Experimentally, BS (R3m) has a hole mass of 0.93 m_e (in the basal plane, 295 K, micro-ARPES). According to r2SCAN+rVV10, BS (R3m) has a hole mass (in the ab plane) of 2.2 m_e and a hole mass (along c) of 0.26 m_e. According to r2SCAN+rVV10, Na3Pb2USe6 (C2/m) has a hole mass (at 3° from a) of 0.58 m_e, a hole mass (along b) of 0.62 m_e and a hole mass (at 3° from the normal to the ab plane) of 4.7 m_e. According to r2SCAN, NaBiCu2O4 (P4/nmm) has a hole mass (in the ab plane) of 0.48 m_e. According to r2SCAN, K2CaV2O7 (P-1) has a hole mass (at 4° from a) of 3.5 m_e and a hole mass (at 21° from b) of 25 m_e. According to r2SCAN+rVV10, RbTlCaCl4 (I4mm) has a hole mass (in the ab plane) of 2.5 m_e and a hole mass (along c) of 12 m_e. At the r2SCAN+U level, ZnMnSnF6 (P-31c) shows a hole mass (in the ab plane) of 1.9 m_e and a hole mass (along c) of 1.4 m_e. According to r2SCAN+U, MnRhSnO6 (P42nm) has a hole mass (in the ab plane) of 3.1 m_e and a hole mass (along c) of 15 m_e. According to r2SCAN+U+rVV10, Na2MnCl4 (Cmmm) has a hole mass (along c) of 0.89 m_e. At the r2SCAN+rVV10 level, GdHI2 (P63/mmc) shows a hole mass (in the ab plane) of 1.4 m_e and a hole mass (along c) of 0.91 m_e. According to r2SCAN+rVV10, Cs2CeCl8 (C2/m) has a hole mass (at 14° from the normal to the bc plane) of 4.0 m_e, a hole mass (along b) of 14 m_e and a hole mass (at 14° from c) of 18 m_e. At the r2SCAN+rVV10 level, NaCrP2Se6 (C2) shows a hole mass (along b) of 1.5 m_e, a hole mass (at 5° from the normal to the bc plane) of 1.6 m_e and a hole mass (at 5° from c) of 3.2 m_e. According to r2SCAN+U+rVV10, K2MnI2Br2 (C2/m) has a hole mass (along c) of 0.60 m_e and a hole mass (along b) of 1.1 m_e. At the r2SCAN level, NiGa2S4 (C2) shows a hole mass (normal to the ab plane) of 0.32 m_e, a hole mass (along b) of 1.2 m_e and a hole mass (along a) of 40 m_e. At the r2SCAN+rVV10 level, Co(CH4N2S)2(SCN)2 (P-1) shows a hole mass (at 9° from a) of 2.5 m_e, a hole mass (at 11° from the normal to the ab plane) of 6.0 m_e and a hole mass (at 12° from the normal to the ac plane) of 25 m_e. At the r2SCAN level, BaScReO6 (P312) shows a hole mass (in the ab plane) of 1.5 m_e and a hole mass (along c) of 1.6 m_e. At the r2SCAN+rVV10 level, Ra2Te3 (P-1) shows a hole mass (at 24° from the normal to the bc plane) of 0.60 m_e, a hole mass (at 6° from b) of 0.69 m_e and a hole mass (at 18° from the normal to the ab plane) of 0.94 m_e. According to r2SCAN+rVV10, Rb2UTe3 (C2/m) has a hole mass (at 4° from a) of 2.9 m_e, a hole mass (along b) of 3.0 m_e and a hole mass (at 4° from the normal to the ab plane) of 14 m_e. At the r2SCAN level, Zn2MnN3 (Cmc21) shows a hole mass (along c) of 1.4 m_e, a hole mass (along b) of 2.2 m_e and a hole mass (along a) of 4.8 m_e. At the r2SCAN+rVV10 level, C11H13N3O3 (P21) shows a hole mass (along a) of 5.1 m_e and a hole mass (along b) of 37 m_e. At the r2SCAN+rVV10 level, CsRb2CuO2 (Pnnm) shows a hole mass (along b) of 6.8 m_e, a hole mass (along a) of 14 m_e and a hole mass (along c) of 31 m_e. At the r2SCAN+U+rVV10 level, Cs3RbMn2Br8 (P-3m1) shows a hole mass (in the ab plane) of 4.1 m_e. At the r2SCAN level, BaPtH4 (Immm) shows a hole mass (along b) of 0.62 m_e, a hole mass (along a) of 0.98 m_e and a hole mass (along c) of 0.99 m_e. According to r2SCAN+rVV10, La2Se3 (P21/m) has a hole mass (at 21° from [10−1]) of 0.44 m_e, a hole mass (along b) of 1.6 m_e and a hole mass (at 20° from [101]) of 4.5 m_e. At the r2SCAN level, K3LaTe2O9 (P63/mmc) shows a hole mass (in the ab plane) of 3.6 m_e and a hole mass (along c) of 6.2 m_e.